[HISS] CaGePdSi2 (I4mm), cell parameters taken from CaPdGa2Ge: density of states within about 0.2 eV of the Fermi level = 0.192 states/eV per atom
[mBEEF] Pt2Se10Sn2Ti (P3m1): calculated band gap = 0.0 eV
[SevenNet-l3i5 (machine-learned potential)] Ga6InP4Sb3 (Cm), +1.5% [010] uniaxial strain: volume = 25 Å³ per atom
[DFT-PBEsol] NbTa2W5 (Amm2): volume = 16 Å³ per atom
[hybrid DFT (HSE06)] MgCdScN (P21/m), Pm order with 56% unlike pairs: density of states within about 0.4 eV of the Fermi level = 0.323 states/eV per atom
[LAK] CSiZr2 (P6_3/mmc): density of states within about 0.2 eV of the Fermi level = 0.355 states/eV per atom
[DFT-PBEsol] Ba2Bi3Na8Sb (Pm) (remark: doubtful: the gap is so narrow that the bands may be inverted): mean electron mass = 0.04 electron masses
[DFT-PBEsol] TaW2Rh (Fm-3m): calculated band gap = 0.0 eV
[DFT (r2SCAN)] N3Ta2Ti2 (I4/mmm): energy of formation = -1.5 eV per atom
[DFT-PBEsol] LaMoN3 (Ama2): volume = 16 Å³ per atom
[DFT-PBEsol] Ag2Al3Pd (P3m1): volume = 16 Å³ per atom
[hybrid DFT (HSE06)] BaI6SrTl2 (R3), +3% [0001] uniaxial strain: onset of strong absorption (10 per μm) = 4.522 eV, reflectance at 589 nm = 11.19 %, refractive index at 589 nm = 2.006, extinction coefficient at 589 nm = 0.000, refractive index at 193 nm = 1.704, extinction coefficient at 193 nm = 1.565
[mBEEF] Au2BiSr2 (Immm): density of states within about 0.2 eV of the Fermi level = 0.374 states/eV per atom
[DFT-PBEsol] CoCuSe4Sn (Imma): energy of formation = -0.3 eV per atom
[r2SCAN+SOC] cubic perovskite Cl3PbRb: energy of formation = -1.6 eV per atom
[rev-vdW-DF2] Se3Zr (P2_1/m) (remark: doubtful: the gap is so narrow that the bands may be crossed or inverted): calculated band gap = 0.1 eV [measured: optical gap = 1.25 eV (Se3Zr type)]
[OFR2] Al (Pm-3n): density of states within about 0.2 eV of the Fermi level = 0.398 states/eV per atom
[DFT-PBEsol] Mg3STe2 (Imm2): elastic Debye temperature = 216.4 K
[DFT-PBEsol] CdNi4Y (F-43m), (001) plane strained biaxially by -1%: volume = 14 Å³ per atom
[r2SCAN+rVV10] C4H8N2S2 (C2/c), at 2 GPa: calculated smallest direct gap = 4.016 eV
[TPSS] B2 SrTe: calculated band gap = 0.5 eV [measured: SrTe (Fm-3m): smallest direct gap = 3.6 eV (optical spectroscopy)]
[DFT-PBEsol] epsilon carbide (CFe3), (0001) plane strained biaxially by -2.25%: calculated band gap = 0.0 eV [measured: unstrained CFe3 (Pnma): band gap = 0 eV (a metal, no gap)]
[MACE-MPA-0 (machine-learned potential)] NbTa8V5 (Pm), -1% [100] uniaxial strain: energy relative to the unstrained cell = 0.540 meV/atom, uniaxial stress, positive in tension = -1.045 GPa
[PET-MAD-S 1.6 (machine-learned potential)] C2SSnTa4 (P-6m2): energy of formation = -0.7 eV per atom